Computed values

Calculations on alpha-quartz silica with GW (G0W0@PBE) yield a calculated smallest direct gap of 9.065 eV. In experiments on SiO2 (P42/mnm), the optical gap is 8.75 eV (single crystal, 290 K, optical absorption threshold).